At the r2SCANh level, triclinic Bi₄Nb₁₀WTcO₃₆ (space group P-1) shows a formation energy of -2.48 eV per atom.
According to r2SCANh, rhombohedral Li₂Ta₄O₁₁ (space group R-3c) has a computed minimum vertical gap between the valence and conduction bands of 5.00 eV, a bandgap calculated with spin–orbit coupling (SOC) of 4.70 eV, a mass per unit volume of 7.48 g/cc and an energy relative to competing phases of 29 meV per atom.
According to r2SCAN, the (10-10) face of delta3-molybdenum mononitride (slab: large) has a ΔE_ads(H₂O) at the r²SCAN level of -0.95 eV.
According to r2SCAN, α-samarium(III) sulfide has an average volume per atom of 22.9 Å³ per atom.
According to r2SCAN, trigonal GdCu₁₈In₉Ga₈O₃₆ (space group P-3m1) has a bulk modulus of 148 GPa.
At the r2SCAN level, a neutral O vacancy in triclinic NaCa₁₅Ir₈Ta₈O₄₈ (space group P1) shows a change in net magnetic moment per vacancy of 0.98 Bohr magnetons.
According to r2SCAN+U, manganese aluminum oxide spinel has a formation energy of -3.02 eV per atom. Experiment gives it a formation enthalpy of -2100 kJ/mol (298 K, thermochemical tables).
According to r2SCAN+rVV10, MgInAlS4 (space group P4122) has a formation energy of -1.23 eV per atom.
At the r2SCAN level, the (100) face of orthorhombic Bi₂Ge₂S₅ (space group Pnma) shows an ionisation energy of 5.43 eV.
At the r2SCAN level, BaNbF6 (space group C2/m) (remark: the magnetic order is undecided) shows a largest site-resolved magnetic moment of 0.48 Bohr magnetons, a saturation magnetic polarisation Js of 0.10 T and a FM stabilisation energy against the most favourable competing order of 0.0 meV per magnetic atom.
According to r2SCAN+rVV10, triclinic Pb₇LaGdTh₇Cl₄₈ (space group P1) has an average volume per atom of 31.0 Å³ per atom.
At the r2SCAN level, the (10-12) surface of Sc2PbC (space group P63/mmc) shows an electron work function of 2.95 eV.
According to r2SCAN+U, monoclinic Ba₈MgMn₃O₁₂ (space group Pm) has a largest site-resolved magnetic moment of 3.84 Bohr magnetons, a saturation magnetic polarisation Js of 0.00 T and a FM stabilisation energy against the most favourable competing order of -36 meV per magnetic atom.
At the r2SCAN level, a neutral Zn vacancy in Zn5Al4S11 (space group P1) (Zn-rich) shows an E_f of 3.69 eV.
According to r2SCAN, monoclinic La₃GaHf₅Se₃S₁₀ (space group C2/m) has a weighted surface energy γ̄ (Wulff shape) of 0.20 J m-2, a relative area of the most exposed facet family in the Wulff construction of 80 %, a flatness of the equilibrium crystal shape of 7.16, a degree of elongation of the equilibrium particle shape of 1.07, a degree of sphericity of the equilibrium crystal habit of 0.51 and an E_f of a 5 nm nanoparticle of -1.815 eV per atom.
At the r2SCAN+rVV10 level, triclinic W₂Te₂SeS (space group P-1) shows a bulk modulus of 48 GPa.
At the PBEsol ΔSCF, scaled to measurement level, cubic Cs₂NaLaH₆ (space group Fm-3m) shows an est. first 4f-to-5d transition energy of Ce(III) in absorption of 2.41 eV.
According to r2SCAN+rVV10, orthorhombic NaCaAlAs₂ (space group Cmc2₁) has a mass per unit volume of 3.30 g/cc and a cohesive energy of 3.55 eV per atom.
At the HSE06 level, rhombohedral AgZn₃ScO₅ (space group R3m) shows a computed minimum vertical gap between the valence and conduction bands of 2.87 eV and a bandgap calculated with spin–orbit coupling (SOC) of 2.62 eV.
At the r2SCAN+U level, monoclinic Zn₁₅Ni₁₃Co₂O₃₀(OH)₂ (space group Cm) shows a mass per unit volume of 6.57 g/cc and a N(EF) of 0.08 per eV per atom.
According to r2SCAN+D4, monoclinic GaAlIr₂Te₈ (space group P2) has a formation energy of -0.30 eV per atom.
According to r2SCAN, cubic YIrCuIn (space group F-43m) has a net spin moment of 0.00 μB/atom.
According to r2SCAN, tetragonal Fe₃NiGe₆ (space group P-4c2) has a net spin moment of 0.20 μB/atom.
At the r2SCAN+U level, cubic V₂MoO₇ (space group Pa-3) shows a net spin moment of 0.20 μB/atom.
According to r2SCAN, a neutral Se vacancy in K2Pd3Se4 (space group Fmmm) has a change in net magnetic moment per vacancy of 0.00 Bohr magnetons.
At the PBEsol level, hexagonal LaScGe₃ (space group P6₃/mmc) shows an average volume per atom of 21.5 Å³ per atom.
At the HSE06 level, monoclinic Cu₂ZnGeO₄ (space group P2/c) shows a computed energy band gap of 2.14 eV.
According to HSE06, tetragonal CsLiTiAs₂ (space group I-4m2) has a computed minimum vertical gap between the valence and conduction bands of 1.47 eV and a bandgap calculated with spin–orbit coupling (SOC) of 1.18 eV.
At the r2SCAN+U level, triclinic Co₁₅V(TeO₃)₈F₁₆ (space group P1) shows a mass per unit volume of 5.43 g/cc and an energy relative to competing phases of 14 meV per atom.
According to HSE06, orthorhombic calcium strontium orthosilicate (SrCaSiO₄) (space group Pnma) has a computed energy band gap of 5.74 eV.
According to r2SCAN+rVV10, tetragonal CsLiBeGeP₄ (space group I-4) has a computed minimum vertical gap between the valence and conduction bands of 2.22 eV.
At the PBEsol level, LuRh2Pb (space group Fm-3m) shows a net spin moment of 0.00 μB/atom.